First-principles data

Mg2ZnO3 (I4/mmm), +1.6% [100] uniaxial strain by SevenNet-0 (machine-learned potential) => V/N 9.9 Å3/atom
V2WNb2C5 (R-3m), biaxial ε_∥ = +1%, (0001) plane by DFT-PBEsol => V/N 10.1 Å3/atom
K5CuSb2 (R-3m) by r2SCAN+D3(BJ)-ATM => V/N 34.8 Å3/atom
Rb2PdC2 (P-3m1) by DFT (LDA) => V/N 24.6 Å3/atom [lab value: volume 26.30 Å³/atom (diffraction)]
SiP2O7 (P63/m) by DFT (LDA) => V/N 11.2 Å3/atom [lab value: SiP2O7 (P21/c): volume 11.01 Å³/atom (diffraction)]
Hf5TaN6 (Amm2), biaxial ε_∥ = -1.6%, (001) plane by DFT-PBE => V/N 11.2 Å3/atom
Cs6NiCdO2 (P-6m2), biaxial ε_∥ = -1.5%, (10-10) plane by DFT-PBE => V/N 43.7 Å3/atom
Hf2ZrNbO8 (Pmm2), biaxial ε_∥ = +0.8%, (001) plane by DFT-PBEsol => V/N 10.9 Å3/atom